Simulation summary

## Hf2Mn3Ir in R-3m, rhombohedral, (11-20)-plane biaxial strain: -2%
r2SCAN results
remark: not the ground state
lowest optical phonon frequency at Γ (imaginary shown as negative): 104.1 cm⁻¹

## CaRuGa2 in P4/mmm, tetragonal
PET-OMAD-S (machine-learned potential) results
lowest optical phonon frequency at Γ (imaginary shown as negative): 145.5 cm⁻¹

## LiRuF6 in P312
CHGNet 0.3.0 (machine-learned potential) results
lowest optical phonon frequency at Γ (imaginary shown as negative): 71.12 cm⁻¹

## Al3Ni2 in Immm, -2% biaxial strain in the (100) plane
PET-MAD-S 1.6 (machine-learned potential) results
lowest optical phonon frequency at Γ (imaginary shown as negative): 104.8 cm⁻¹

## SnSb2Te4 in R-3m, rhombohedral, +2.4% equibiaxial strain in (0001), other strain components zero
LDA results
lowest optical phonon frequency at Γ (imaginary shown as negative): 34.62 cm⁻¹

## GaSi5 in P-6m2
PBEsol results
lowest optical phonon frequency at Γ (imaginary shown as negative): -66.01 cm⁻¹

## SrVF6 in R-3m, rhombohedral, (11-20)-plane biaxial strain: +2%
r2SCAN results
lowest optical phonon frequency at Γ (imaginary shown as negative): -32.40 cm⁻¹

## SiAsS in P-1, triclinic, uniaxially strained by +2.4% along [100]
LDA results
remark: doubtful: it relaxed to a cell whose proportions differ from the given one's by over 8%
lowest optical phonon frequency at Γ (imaginary shown as negative): 107.0 cm⁻¹

## CdI2-type stannic selenide
rVV10 results
lowest optical phonon frequency at Γ (imaginary shown as negative): 117.8 cm⁻¹
κL (⊥ c, 300 K): 5.249 W/(m K)
experiment: thermal conductivity = 6.9 W/(m K) (single crystal, in the basal plane, 300 K, laser flash)

## BaSrTa2O6 in P4/mmm, tetragonal
PBEsol results
lowest optical phonon frequency at Γ (imaginary shown as negative): 74.68 cm⁻¹
basal-plane ρe-ph at 300 K: 9.427 micro-ohm cm
phonon-limited resistivity along the c axis at 300 K: 9.341 micro-ohm cm
total EPC strength λ: 0.232
electron MFP at 300 K: 16.17 nm

## Ba2Nb2O7 in C2/m, monoclinic, at a pressure of 12 GPa
HSE06 results
lowest optical phonon frequency at Γ (imaginary shown as negative): -56.73 cm⁻¹

## Sc2SSe2 in R-3m, rhombohedral
PET-OMAD-S+D3(BJ) (machine-learned potential) results
lowest optical phonon frequency at Γ (imaginary shown as negative): 80.46 cm⁻¹

## ZrCu2Zn in Fm-3m, cubic
PBEsol results
lowest optical phonon frequency at Γ (imaginary shown as negative): 139.4 cm⁻¹

## Ta2Al in P63/mmc, hexagonal
vdW-DF3-opt2 results
lowest optical phonon frequency at Γ (imaginary shown as negative): 23.21 cm⁻¹

## ordered Si0.5Ge0.5 in P63mc, hexagonal
PBEsol results
lowest optical phonon frequency at Γ (imaginary shown as negative): 61.18 cm⁻¹

## BaHgAsH in P4/nmm, tetragonal
PBEsol results
lowest optical phonon frequency at Γ (imaginary shown as negative): 41.49 cm⁻¹

## HfZrW2Ge2 in I4mm, tetragonal, same cell size and shape as HfZrV2Ge2
r2SCAN results
lowest optical phonon frequency at Γ (imaginary shown as negative): 106.5 cm⁻¹

## BaSrB2O5 in P1, triclinic
PBEsol results
lowest optical phonon frequency at Γ (imaginary shown as negative): 87.50 cm⁻¹
average high-frequency dielectric constant: 3.003
direction-averaged n(0): 1.733

## Ti2AlCu in P4/mmm, tetragonal
HSE06 results
remark: doubtful: a missing or small moment may come from starting with too little spin, or none
lowest optical phonon frequency at Γ (imaginary shown as negative): 137.6 cm⁻¹

## ordered Ga0.4Al0.6As in I-4m2, tetragonal
PBEsol results
lowest optical phonon frequency at Γ (imaginary shown as negative): 59.84 cm⁻¹
lattice thermal conductivity (κxx + κyy + κzz)/3 at 300 K: 31.81 W/(m K)
κL (⊥ c, 300 K): 36.87 W/(m K)
κl,avg (300 K, no isotope scattering): 32.12 W/(m K)

## NaSc2BiO6 in R3, rhombohedral, at a pressure of 8 GPa
HSE06 results
lowest optical phonon frequency at Γ (imaginary shown as negative): 163.1 cm⁻¹

## CuHg2AlS4 in I-4, tetragonal
r2SCAN results
lowest optical phonon frequency at Γ (imaginary shown as negative): 36.42 cm⁻¹
lattice thermal conductivity (κxx + κyy + κzz)/3 at 300 K: 0.985 W/(m K)
κL (⊥ c, 300 K): 1.015 W/(m K)
κl,avg (300 K, no isotope scattering): 0.987 W/(m K)

## hexagonal magnesium boronitride, +1.5% equibiaxial strain in (0001), other strain components zero
r2SCAN results
lowest optical phonon frequency at Γ (imaginary shown as negative): 54.93 cm⁻¹

## VPt in P4/mmm, +1% uniaxial strain along [001]
optB88-vdW results
lowest optical phonon frequency at Γ (imaginary shown as negative): 157.6 cm⁻¹

## NaYSeTe in I212121, orthorhombic, +1.6% equibiaxial strain in (001), other strain components zero
r2SCAN results
lowest optical phonon frequency at Γ (imaginary shown as negative): 57.70 cm⁻¹
average high-frequency dielectric constant: 4.917
direction-averaged n(0): 2.217

## Zr3S4Se2 in C2/m, monoclinic, same cell size and shape as Sn3S4Se2
rVV10 results
lowest optical phonon frequency at Γ (imaginary shown as negative): 55.88 cm⁻¹

## LiYPdSi in F-43m, cubic
PBEsol results
lowest optical phonon frequency at Γ (imaginary shown as negative): 161.0 cm⁻¹
birefringence n∥ − n⊥ relative to the optic axis: 0.000

## RuRhGaGe in F-43m, cubic
MACE-MPA-0 (machine-learned potential) results
lowest optical phonon frequency at Γ (imaginary shown as negative): 160.2 cm⁻¹

## La2Sc2AlN5 in R3m
PET-OMat-S (machine-learned potential) results
lowest optical phonon frequency at Γ (imaginary shown as negative): -68.06 cm⁻¹

## BaNa2La in P4/mmm, tetragonal
PBEsol results
lowest optical phonon frequency at Γ (imaginary shown as negative): 29.11 cm⁻¹

## TiNiIrAl in F-43m, at 8 GPa
BEEF-vdW results
lowest optical phonon frequency at Γ (imaginary shown as negative): 143.0 cm⁻¹

## ordered Ga0.2Al0.8P in I-4m2, tetragonal
r2SCAN results
lowest optical phonon frequency at Γ (imaginary shown as negative): 93.36 cm⁻¹
average high-frequency dielectric constant: 7.704
direction-averaged n(0): 2.776
birefringence n∥ − n⊥ relative to the optic axis: -0.006